Simulation summary

[DFT (PBEsol)] InGaN2 [P3m1], +3% biaxial strain in the (11-20) plane: lattice parameter a = 3.413 Å, cell parameter along the c axis = 17.00 Å, ρ_calc = 6.337 g cm⁻³, average nearest-neighbor distance = 2.044 Å, shortest N–X distance (X in the first shell) = 1.959 Å, maximum distance from N to its first-shell neighbors = 2.221 Å
[DFT (r2SCAN)] hcp Re, +3% isotropic strain within the (11-20) plane: volume = 15.3 Å³ per atom [experimental value: unstrained Re (P63/mmc): volume = 14.71 Å³/atom (diffraction)]
[PBE+D3(BJ)] ordered SnS0.6Se1.4 [Cm], +2.4% isotropic strain within the (010) plane: lattice parameter a = 13.91 Å, lattice constant b = 3.758 Å, cell parameter along the c axis = 14.80 Å, ρ_calc = 5.346 g cm⁻³, average nearest-neighbor distance = 2.671 Å, shortest Sn–X distance (X in the first shell) = 2.602 Å
[DFT (PBEsol)] cubic perovskite RbZnF3 [Pm-3m]: volume = 13.8 Å³ per atom [experimental value: RbZnF3 (P63/mmc): volume = 14.50 Å³/atom (diffraction)]
[MACE-MPA-0 (machine-learned potential)] Sr2K5As3 [I4/mmm]: volume = 35.9 Å³ per atom
[DFT (PBEsol)] Li2MnV3O8 [P63mc] (remark: doubtful: it includes the strain energy of another functional's geometry): formation energy from the elements = -2.43 eV per atom
[DFT (PBEsol)] CuPbSrO3 [Imm2], P = 2.5 GPa: maximum distance from Sr to its first-shell neighbors = 2.615 Å, relative volume change = -2.209 %
[PET-OMat-S (machine-learned potential)] c-ZrO2 (remark: without LO-TO splitting): top zone-centre optical mode = 545 1/cm [experimental value: ZrO2 (monoclinic, P21/c): highest zone-centre phonon = 753 cm⁻¹ (powder, Raman spectroscopy)]